Crystal  Space group  Theory  Remark  Result  expt.
NiSc7Cr8Te8O48  No. 2  r2SCAN+U  the magnetic order is undecided  largest atomic moment 2.41 μB; magnetisation 0.13 T; size of the spin polarisation at Fermi level 100 %; lead of parallel spins over the best other order -7 meV per magnetic atom  -
La7Cu16ScO32  No. 5  HSE  the magnetic order is undecided  largest atomic moment 0.71 μB; magnetisation 0.00 T; lead of parallel spins over the best other order -1 meV per magnetic atom  -
Sr2YRuO6 (strontium yttrium ruthenate)  No. 14  r²SCAN  -  largest atomic moment 1.60 μB; magnetisation 0.00 T; lead of parallel spins over the best other order -36 meV per magnetic atom  ordered moment 1.96 μB (powder, for Ru, neutron diffraction)
Ni2MnSe3  No. 11  r2SCAN+rVV10  -  largest atomic moment 3.67 μB; magnetisation 0.00 T; size of the spin polarisation at Fermi level 0.00 %; lead of parallel spins over the best other order -6 meV per magnetic atom  -